In5P3S3 (Pmm2) | HSE06 hybrid DFT | calculated VBM–CBM gap: 1.73 eV
ScTiN2 (R-3m) | r2SCAN meta-GGA | magnetization M: 0.00 μ_B/atom
Zr2Co2In (P4/mbm), (310) surface | r2SCAN meta-GGA | vacuum work function: 3.97 eV
monoclinic LiZnBO3 (Cc) | the RPA on formation and cohesion (on r2SCAN's orbitals) | atomisation energy per atom within the random phase approximation (RPA): 4.89 eV atom⁻¹ | formation energy from exact exchange plus RPA correlation (EXX+RPA): -2.303 eV atom⁻¹
ramsdellite TiO2 | HSE06 hybrid DFT | volume: 11.3 Å3/atom; vs measured: volume 11.43 Å³/atom (diffraction)
Rb2Ba2O3 (C2/m), (101) surface | r2SCAN meta-GGA | surface formation energy: 0.30 J/m^2
ZrMo3N4 (Pm-3m) | r2SCAN meta-GGA | E_form: -0.59 eV atom⁻¹
spinel MnFe2O4, (311)-oriented surface | r2SCAN+U | surface formation energy: 1.44 J/m^2
trigonal Rb2AgVCl6 (P-3m1), bands: r2scan, kelvin: 600 | r2SCAN+DMFT on the frontier bands at 600 K, paramagnetic | Eg from paramagnetic frontier-band DMFT: 3.7 eV | paramagnetic-state persistent on-site moment (one Cartesian component) from dynamical mean-field theory on the frontier bands: 2 μ_B
BiAlTeO6 (P312) | HSE06 hybrid DFT | calculated VBM–CBM gap: 3.88 eV
hexagonal ScMgIn (P63/mmc), (11-20)-oriented surface | r2SCAN meta-GGA | surface formation energy: 1.05 J/m^2
spinel CoFe2O4 (Fd-3m) | HSE06 hybrid DFT | volume: 10.7 Å3/atom
orthorhombic Ca3Cu4Ge4 (Immm) | r2SCAN meta-GGA | E_form: -0.43 eV atom⁻¹
MAX-phase Cr2AlC | DFT (PBEsol) | E_form: -0.23 eV atom⁻¹
monoclinic K2Sn2S5 (C2/c) | r2SCAN+rVV10 | shear modulus μ: 17 GPa | elastic modulus: 43 GPa
monoclinic K2LiVO4 (C2/m), (110)-oriented surface | r2SCAN meta-GGA | ionization potential: 5.13 eV
Nb2FeB2 (P4/mbm), (100) surface | r2SCAN meta-GGA | surface formation energy: 3.32 J/m^2
orthorhombic MgMoO3 (Pnma) | r2SCAN+U | largest atomic magnetic moment: 1.13 μ_B | spontaneous magnetization: 0.00 T | energy by which FM order is favored over the best competing order: -10 meV per magnetic atom
monoclinic PdP2 (C2/c), (10-1)-oriented surface | r2SCAN meta-GGA | surface formation energy: 1.29 J/m^2
Mn3RhN antiperovskite | r2SCAN meta-GGA | compression modulus: 158 GPa
ZrTi2 (P6/mmm), (30-31) surface | r2SCAN meta-GGA | surface formation energy: 1.98 J/m^2
Tm2Sn2O7 (Fd-3m) | HSE06 hybrid DFT (remark: 4f levels left out) | calculated VBM–CBM gap: 4.50 eV
orthorhombic ZrVMo (Imma), (031)-oriented surface | r2SCAN meta-GGA | surface formation energy: 2.53 J/m^2
monoclinic Ba2Ni5Ge4 (C2/m), (001)-oriented surface, no spin | r2SCAN meta-GGA | vacuum work function: 2.03 eV
monoclinic CsSb5Te8 (C2/m) | r2SCAN+rVV10 | shear modulus μ: 12 GPa | elastic modulus: 32 GPa
cubic Ni2HfO4 (Fd-3m) | r2SCAN+U | E_form: -2.25 eV atom⁻¹
monoclinic Rb2AsCl5 (P21/c) | r2SCAN+rVV10 | compression modulus: 17 GPa
BaCr2As2 (I4/mmm), (001) surface | r2SCAN meta-GGA | surface formation energy: 0.71 J/m^2
tetragonal Ba(PF6)2 (P-4m2) | diffusion Monte Carlo on cohesion (with LDA's fixed nodes, against r2SCAN+rVV10) | DMC correction to the cohesive energy: -0.08 eV atom⁻¹
CeRu4Sb12 (Im-3) | r2SCAN+DMFT at 600 K with a fixed double counting and no 4f levels on trivalent Ce | magnetic-ion PDOS normalized to the total DOS at the poorer DMFT gap edge (0 when the gap is absent or determined by a wide band): 0.00 %
orthorhombic TiNb12Al3 (Pmmm) | the RPA on formation and cohesion (on r2SCAN's orbitals) | atomisation energy per atom within the random phase approximation (RPA): 6.27 eV atom⁻¹
triclinic Na2Sn2S3 (P-1), no spin | r2SCAN+rVV10 | volume: 25.6 Å3/atom